Computed values

diamond cubic Si [Fd-3m], (001) surface, 14.9 Å film, hydrogen-capped by DFT-LDA (remark: doubtful: it includes the strain energy of another functional's geometry) → γ (relative to bulk and molecular H2) 0.341 J m⁻²
perovskite-type rubidium niobate [Amm2, no. 38] by DFT (PBEsol) → lattice parameter a 3.984 Å, unit-cell parameter b 5.794 Å, unit cell dimension c 5.821 Å [observed: a = 3.991, b = 5.822, c = 5.864 Å (300 K, diffraction, on the paper's own axes)]
SnPt2SSe5 [Cm, no. 8] by PBE+D3(BJ) → average volume per atom 21 Å³/atom
InS [Pnnm], (010) surface, 21.4 Å film by DFT (PBE) → mean nearest-neighbour (NN) spacing 2.563 Å, film thickness measured between the outermost atomic centers 18.58 Å, minimum atomic pair distance r_min 2.544 Å
ScTaO4 [P-1], (010) surface, 15.3 Å film by HSE06 hybrid DFT → ionization potential (IP) 4.6 eV
TaNbAsP [Imm2], neutral Ta-on-Nb antisite, 36-atom cell by DFT (PBE) → DOS near EF (about ±0.4 eV) 0.228 states/eV per atom
Ti4Cr2CN [P-3m1, no. 164], neutral Va_C center, simulation box of 32 atoms by DFT (PBE) → mean outward displacement of first-shell atoms from the defect site 0.069 Å, greatest distance moved by any host atom 0.075 Å
Ca2Cl3Br(11-20) slab [P-6m2, no. 187], 11.8 Å thick film by PBE0@PBE → calculated min. direct gap 6.132 eV
Ba2ZrTiO6 [Fm-3m], neutral Ti-on-Zr antisite, 40-atom cell, from the pure elements by DFT (PBEsol) → formation energy E_f 0.8 eV
LiAgFeNi3O8 [R3m, no. 160] by MACE-MPA-0 (machine-learned potential) → average volume per atom 11 Å³/atom
cadmium(II) telluride(110) slab, 4.7 Å thick film by revPBE+D3(BJ) (remark: doubtful: it includes the strain energy of another functional's geometry) → surface energy 0.4 J m⁻²
baddeleyite-type NbNO(001) slab [P21/c, no. 14], 7.6 Å thick film by DFT-LDA → ionization potential (IP) 7.2 eV
SnGe [P-3m1] by DFT-LDA → DOS near EF (about ±0.4 eV) 0.501 states/eV per atom
rock-salt hafnium(III) nitride [Fm-3m, no. 225] by DFT (PBE) → average volume per atom 12 Å³/atom [observed: volume 11.53 Å³/atom (diffraction)]
MnCoSi(010) slab [Pnma, no. 62], 3.5 Å thick film by DFT-LDA → DOS near EF (about ±0.2 eV) 0.826 states/eV per atom, electron spin polarization in an energy window around EF -0.78 %, maximum site-projected spin moment 2.647 μB
WSSe, Cr_W center in a sheet, with 14.3% chromium by LAK (remark: doubtful) → electron affinity χ 3.7 eV